Computed values

NaGaTe2 [I4/mcm], (110) surface by band alignment in G0W0 (on r2SCAN's bands) (remark: about 1.6 eV less on a face of like energy) → E_CBM − E(H⁺/H₂) at pH 7 (G0W0, vacuum energy scale) 0.54 eV
NbMo [Cmmm] by r2SCAN meta-GGA → ΔE_f -0.08 eV per atom
In3AlP4 [P-43m] by HSE06 hybrid DFT → ΔE_f -0.43 eV per atom
B2 MnNi [Pm-3m], interstitial F by r2SCAN meta-GGA → partial atomic volume of a single added F atom 14.5 Å3, change in total magnetic moment of the cell on adding one F atom -0.50 Bohr magnetons
Fe4Pt5Zn [No. 123], double counting: fixed, kelvin: 600 by r2SCAN+DMFT at 600 K with a fixed double counting → magnetic-ion character at the poorer band edge in DMFT, set to 0 if gapless or if a wide band determines the gap 0.00 %
Be2GeSiP4 [No. 82] by r2SCAN+rVV10 → ΔE_f -0.39 eV per atom
Ni2V4O9 [P-1], (012) surface by r2SCAN meta-GGA → surface energy γ 1.21 J/m^2
CsFeCl4 [No. 62] by r2SCAN+U+rVV10 → average volume per atom 31.5 Å³ per atom [measured: volume 32.85 Å³/atom (diffraction)]
Rh6TlSb4 [No. 187] by r2SCAN meta-GGA → G-modulus 39 GPa, modulus of elasticity in tension 109 GPa
barytocalcite BaCa(CO3)2 by r2SCAN+rVV10 → bulk modulus 67 GPa [measured: bulk modulus 57 GPa (barytocalcite, monoclinic, single crystal, 300 K, high-pressure single-crystal and powder XRD)]
YCu3V4O12 [Im-3] by r2SCAN meta-GGA → net magnetic moment μ 0.10 μB/atom
BaCa(O2)2 [P-1] by r2SCAN meta-GGA → high-frequency relative permittivity 3.32, lowest Γ-point optical vibrational wavenumber 61 cm-1, highest Γ-point phonon frequency including LO–TO splitting 919 cm-1, mean polar phonon frequency 145 cm-1
WSb7Te16F48 [No. 1] by r2SCAN+rVV10 → average volume per atom 18.6 Å³ per atom
YScO2 (10-11) surface [No. 166] by r2SCAN meta-GGA → surface energy γ 1.28 J/m^2
Ca2Cu2HfS5 [No. 12] by r2SCAN meta-GGA → average volume per atom 19.3 Å³ per atom
pyrite PtN2, W_{Pt} center by the study of a defect (r2SCAN, against HSE06's band edges) → mid-gap defect formation energy in the most favourable chemical-potential limit 2.85 eV